Calculated properties

| Formula | Space group | Case | Functional | Remark | Result | expt. |
|---|---|---|---|---|---|---|
| Al3Ga3PN5 | #1 | - | SevenNet-l3i5 (machine-learned potential) | - | E_f -0.73 eV per atom | - |
| ordered In0.25Al0.75N | #8 | - | GGA-PBEsol | - | smallest interatomic separation 1.861 Å | - |
| AlAs | - | slab cut parallel to the (001) plane, thickness ≈ 8 Å, Ga substituted for the outermost Al | GGA-PBEsol | - | density of states within about 0.2 eV of the Fermi energy 0.442 states/eV per atom | - |
| WMo2Si6 | #21 | point defect Ga(Si) (next to 4 Mo, 5 Si and 1 W), on 1 of 24 sublattice sites | PET-OMAD-S (machine-learned potential) | - | ΔE_sub 0.26 eV | - |
| Mn4CoNi3Al4Si4 | P-43m | - | PET-OMat-S (machine-learned potential) | - | ΔE_mix vs. F-43m MnCoAlSi and F-43m MnNiAlSi -8.103 meV per atom | - |
| SnGe2N4 | #11 | - | PET-OMAD-S (machine-learned potential) | - | E_f -0.03 eV per atom | - |
| (010)-oriented Pb2SnSe2Te surface | #44 | thickness t = 6.2 Å | GGA-PBEsol | - | average nearest-neighbor distance 2.827 Å; film thickness measured between the outermost atomic centers 3.589 Å; smallest interatomic separation 2.699 Å | - |
| Ta2F | #69 | point defect S(F), on 1 of 12 sublattice sites | GGA-PBEsol | - | density of states within about 0.4 eV of the Fermi energy 0.658 states/eV per atom | - |
| CdHg3Br8 | Pmm2 | - | PBE+D3(BJ) | - | mean atomic volume 33.2 Å³/atom | - |
| Ru4GeB | #99 | - | GGA-PBEsol | - | mean atomic volume 12.9 Å³/atom | - |
| ordered InP0.5As0.5 | #8 | - | GGA-PBE | - | unit-cell edge length a 7.432 Å; lattice parameter b 4.296 Å; c-axis lattice parameter 7.443 Å; D_calc 4.971 g/cm3; average nearest-neighbor distance 2.607 Å; mean In–neighbor distance (4 nearest neighbors) 2.631 Å | - |
| Cs5AgS3 | #189 | - | GGA-PBE | - | E_f -0.83 eV per atom | - |
| GaAl4Sb5 | Imm2 | - | HSE06@PBE | - | calculated direct band gap 1.697 eV | Al0.8Ga0.2Sb (alloy, F-43m): band gap = 1.49 eV (300 K, cast ingot, p-type 8.6e17 to 2.8e18 cm-3, optical) |
| ordered Ge0.5Si2.5N4 | #6 | neutral point defect Ge(Si) (site 4 of 5), supercell size: 28 atoms, reference: pure elements | GGA-PBEsol | - | E_f 2.48 eV | - |
| 3C-SiC | - | - | GGA-PBE | - | mean atomic volume 10.7 Å³/atom | volume = 10.35 Å³/atom (diffraction) |
| H2CrO2 | #36 | atomically thin sheet, 2-layer | HSEsol | not the ground state | largest local spin magnetic moment μ_spin 3.055 μ_B | - |
| PtPdSe3Te | #4 | - | DFT-LDA | - | density of states within about 0.4 eV of the Fermi energy 0.293 states/eV per atom | - |
| Ga2AlN3 | #71 | point defect Ti(Ga), on 1 of 10 sublattice sites | mBJ | - | calculated width of the largest electronic gap close to EF 2.030 eV; calculated energy of the lowest unoccupied state relative to the highest occupied state 0.957 eV | Ga2AlN3 (alloy, P63mc): band gap = 4.09 eV (film, photoluminescence peak) |
| (10-10)-oriented InN surface | - | thickness t = 12.4 Å | r2SCAN meta-GGA | - | EA 4.94 eV | InN (P63mc): electron affinity = 5.8 eV (approximate) |
| Zr6AlSn | #200 | neutral point defect Va(Sn), 32 atoms per supercell | GGA-PBEsol | - | density of states within about 0.4 eV of the Fermi energy 1.200 states/eV per atom | - |
| NbW2Mo2 | #107 | - | GGA-PBE | - | density of states within about 0.4 eV of the Fermi energy 0.456 states/eV per atom | - |
| rock-salt YN | #225 | - | GGA-PBE | - | calculated direct band gap 0.588 eV | smallest direct gap = 1.45 eV (powder, optical absorption edge) |
| W2MoS6 | #8 | atomically thin sheet, 1L | GGA-PBE | - | EA 3.95 eV | - |
| reidite (ZrSiO4) | I41/a | (001) surface, 10.6 Å film | GGA-PBE | - | EA 3.37 eV | - |
| tetragonal GeO2 | - | point defect F(O), on 1 of 16 sublattice sites | GGA-PBEsol | - | ΔE_sub 0.97 eV | - |
| ScAg2 | - | (100) film, about 7 Å thick, with Hg for the outermost Ag | HSE06 hybrid DFT | doubtful: this k-mesh is coarse for a metal | work function Φ 3.92 eV | - |
| awaruite (Ni3Fe) | - | - | GGA-PBE | - | E_f -0.09 eV per atom | - |
| (010)-oriented orthorhombic LiInSe2 surface | - | thickness t = 12.8 Å | MACE-MPA-0+D3(BJ) (machine-learned potential) | - | surface formation energy 0.56 J/m2 | - |
| In3AlP3Sb | R3m | neutral P-on-Al antisite, 32-atom cell | r2SCAN meta-GGA | - | calculated energy of the lowest unoccupied state relative to the highest occupied state 0.000 eV | - |
| FeRhGe | #189 | - | rev-vdW-DF2 | - | magnetic moment per atom 0.94 μB/atom | - |
| (0001)-oriented ZnAg3 surface | #194 | thickness t = 9.3 Å | DFT-LDA | doubtful: it includes the strain energy of another functional's geometry | surface formation energy 1.14 J/m2 | - |
| In5P4As | R3m | (11-20) surface, 4.2 Å film | GGA-PBE | - | EA 3.58 eV | - |